Calculated properties

1. C8H16N2O8S2 [P-1], at 1.5 GPa: r2SCAN+D3(BJ) volume 8.4 Å³/atom; vs measured: C8H16N2O8S2 (P-1) at ambient pressure: volume = 9.32 Å³/atom (295 K, diffraction)